According to r²SCAN, HfTcSb (space group Pnma) has a states at Fermi level of 0.11 per eV per atom.
At the r2SCAN, of the electrons alone, at long wavelengths level, CsBaF3 (space group R3c) shows a refractive index of 1.472 and a birefringence of 0.008.
According to r2SCAN, from the optical spectrum, SrAu2Al2 (space group I4/mmm) has a plasma energy of the free electrons of 5.90 eV.
At the r2SCAN+rVV10 level, LaNiGe (space group P213) shows a density of 7.19 g/cm³, an energy above competing phases of 37 meV/atom, a cohesive energy of 5.13 eV/atom and a states at Fermi level of 0.72 per eV per atom.
According to r²SCAN, Bi2InS4I (space group C2/m) has an electronic permittivity of 9.08.
At the HSE level, Rb2CuVS4 (space group Fddd) shows a calculated band gap of 1.92 eV.
According to r²SCAN, Zr3Ge2 (space group P4/mbm) has a volume of 19.5 Å³/atom.
At the r²SCAN level, chalcopyrite lithium gallium telluride shows an energy of formation of -0.74 eV/atom.
According to at 0 K, r2SCAN, RbSeO2F (space group Cm) has a largest clamped Pockels coefficient r of 17.99 pm/V, a clamped n³r in the best direction of 83.9 pm/V and a largest clamped n³r over the permittivity along the field of 8.44 pm/V.
According to r2SCAN+rVV10, Pt2Al3Si (space group Pn-3m) has a volume of 16.6 Å³/atom.
According to r2SCAN+rVV10, Ag2SiP2 (space group I-42d) has an energy of formation of -0.11 eV/atom.
According to r²SCAN, Th5In3 (space group P63/mcm) has a net moment of 0.00 μB/atom.
At the r²SCAN level, YCoGa5 (space group P4/mmm) shows a shear modulus of 61 GPa and a Young's modulus of 152 GPa.
According to r2SCAN, of the electrons alone, at long wavelengths, CdZnSb4 (space group F222) has a birefringence of 0.169 and a refractive index of 4.760.
According to r²SCAN, NaTaN2 (space group R-3m) has an electronic permittivity of 7.75, a lowest optical vibration at Γ of -57 cm⁻¹ and a highest vibration at Γ, with the longitudinal shift of 679 cm⁻¹.
At the r2SCAN+rVV10 level, CsCl-type LiHg (space group Pm-3m) shows a volume of 17.4 Å³/atom. Experiment gives LiHg (Pm-3m) a volume of 17.76 Å³/atom (diffraction).
At the r²SCAN level, YSiB3O8 (space group P21/c) (remark: with a line 89% as strong at 853 cm⁻¹) shows a strongest infrared line between 770 and 1250 cm⁻¹ of 968 cm⁻¹.
According to BSE on r2SCAN, thiophosphoryl fluoride (space group P-3m1) has a linear dichroism of the P K edge of 1.544 Mb and a depth of the P K edge's first peak under the conduction band by the Bethe-Salpeter equation of 4.9 eV.
According to r2SCAN with spin-orbit coupling, CuCdAsSe4 (space group I-4) has a split-off energy of the valence edge in r2SCAN of 0.233 eV, a spin splitting at the valence edge in r2SCAN of 23 meV, a spin splitting at the conduction edge in r2SCAN of 1 meV, a Rashba coefficient of the conduction edge in r2SCAN of 0.18 eV Å and a share of the conduction edge's spins on one axis in r2SCAN of 50 %.
According to r²SCAN, RbMg2GaF6 (space group R3m) has an electronic permittivity of 2.60, a lowest optical vibration at Γ of 33 cm⁻¹, a highest vibration at Γ, with the longitudinal shift of 516 cm⁻¹ and a mean frequency of the polar vibrations of 35 cm⁻¹.
According to r2SCAN+rVV10, KCdSb (space group P4/nmm) has a net moment of 0.00 μB/atom.
At the r2SCAN with independent particles and HSE06's gap level, SrMg2N2 (space group P-3m1) shows an electronic permittivity by independent particles of 5.02, a Abbe number of 11.0, a spread of the onset of absorption between polarisations of 0.03 eV, a limiting solar efficiency of a film 500 nm thick of 5.3 % and an absorption coefficient at 589 nm of 0.00 per μm.
At the derived from r2SCAN and from Eliashberg theory (on PBEsol's linear response) level, Ca2InN (space group Cmcm) shows a thermodynamic critical field at 0 K of 14 mT.
At the HSE level, cadmium metagermanate ilmenite shows a calculated band gap of 3.36 eV.
At the r2SCAN, quasi-harmonic to first order level, Th2Os3Al9 (space group Cmcm) shows a mean linear thermal expansion at 300 K by r2SCAN of 8.0 10⁻⁶/K, a mean linear thermal expansion from 300 to 1000 K by r2SCAN of 8.7 10⁻⁶/K, a mean Grüneisen parameter at 300 K by r2SCAN of 1.57 and a thermal pressure coefficient at 300 K by r2SCAN of 3.39 MPa/K.
According to HSE, LiBaInAs2 (space group I-4m2) has a volume of 25.1 Å³/atom.
According to r2SCAN+D4, Bi2Ti2S5 (space group P-6m2) has a plasmonic quality −ε1/ε2 at 633 nm of 0.00, a reflectance at 633 nm of 47 %, a share of sunlight that a flat surface absorbs of 50 % and a transmittance of daylight through a film 10 nm thick of 23 %.
At the r2SCAN+rVV10 level, CuTi2Se4 (space group C2/m) (remark: the magnetic order is undecided) shows a largest atomic moment of 0.32 μB, a magnetisation of 0.06 T, a size of the spin polarisation at Fermi level of 56 % and a lead of parallel spins over the best other order of 0.0 meV per magnetic atom.
At the r²SCAN level, Mg2Pd5CdPb2 (space group I4/m) shows a volume of 17.6 Å³/atom.
At the r²SCAN level, LiSi6As3 (space group C2/m) shows a density of 3.09 g/cm³, an energy above competing phases of 79 meV/atom, a cohesive energy of 3.93 eV/atom and a states at Fermi level of 0.08 per eV per atom.
According to DD-r2SCANH with spin-orbit coupling, LiLuO2 (space group I41/amd) has an excess of the least direct gap over the band gap by DD-r2SCANH of 0.00 eV.
At the r²SCAN level, Sr4NiPtCu2 (space group P-6m2) shows a logarithmic mean energy of the phonons that couple in r2SCAN of 10.2 meV and a product of λ and the phonons' mean square energy of 33 meV².